Compound & Space group & Case & Theory & Bulk modulus B [GPa] & experimental value \\
\hline
LiMnVF7 & Cc & - & r2SCAN+U & 36 & - \\
Ti2Mo2C3 & C2/m & - & r2SCAN & 238 & - \\
antifluorite Rb2O & Fm-3m & - & r2SCAN & 28 & - \\
YTi2O5 & Cc & - & r2SCAN+U & 135 & - \\
2H-NbTe2 & P6_3/mmc & - & r2SCAN+rVV10 & 33 & - \\
fluorite-type MgF2 & Fm-3m & - & r2SCAN & 120 & MgF2 (rutile, P42/mnm): bulk modulus 99.63 GPa (single crystal, 298 K, isothermal, Hill average from single-crystal constants, ultrasonic pulse) \\
Co2Cu3 & R-3m & - & r2SCAN & 183 & - \\
TiN & F-43m & - & r2SCAN & 215 & TiN (Fm-3m): bulk modulus 277 GPa \\
CrPt & P4/mmm & - & PBEsol & 248 & - \\
AgNbO3 & C2/m & - & r2SCAN & 66 & - \\
c-BN & - & - & r2SCAN & 389 & bulk modulus 387 GPa (zincblende, X-ray diffraction under pressure) \\
TiMnH & P4/nmm & - & r2SCAN & 99 & - \\
Fe3Co4Al & R-3m & - & r2SCAN & 206 & - \\
Ti6V9Al & Pm-3m & - & r2SCAN & 124 & - \\
FeGe & Cmcm & - & r2SCAN & 105 & FeGe (cubic B20, P213): bulk modulus 135 GPa (230 K, high-pressure synchrotron powder diffraction) \\
Mo3B2C & Cmmm & - & r2SCAN & 328 & - \\
GaAlO3 & Pna2_1 & - & r2SCAN & 210 & - \\
TiVN2 & R-3m & - & r2SCAN & 271 & - \\
ScMnC2 & Amm2 & - & r2SCAN & 153 & - \\
scheelite-type HoCrO4 & - & - & r2SCAN+U & 165 & - \\
La2FeTiAsN3 & P4/nmm & - & r2SCAN & 113 & - \\
La2Cu2O5 & Cc & - & r2SCAN+U & 140 & - \\
CdO & F-43m & - & r2SCAN+rVV10 & 111 & CdO (Fm-3m): bulk modulus 140 GPa \\
Co3FeF12 & P-1 & - & r2SCAN+U & 36 & - \\
Th2PaAuAs2 & P-3m1 & nonmagnetic calculation & r2SCAN+rVV10 & 107 & - \\
Na4Fe2RuOsO12 & P-1 & - & r2SCAN+U & 126 & - \\
Na2ZnBe2O4 & Cm & - & r2SCAN & 65 & - \\
Ta2VC2 & R-3m & - & r2SCAN & 271 & - \\
orthorhombic perovskite SrTcO3 & Pnma & - & r2SCAN & 187 & - \\
CuMoO4 & Cmcm & - & r2SCAN+U+rVV10 & 80 & CuMoO4 (γ, P-1): bulk modulus 68 GPa (third-order Birch-Murnaghan fit, B' = 3.1, high-pressure powder XRD) \\
Tl2HgSnTe4 & I-42m & - & r2SCAN+rVV10 & 27 & - \\
Sr8V6O19 & C2 & - & r2SCAN+U & 141 & - \\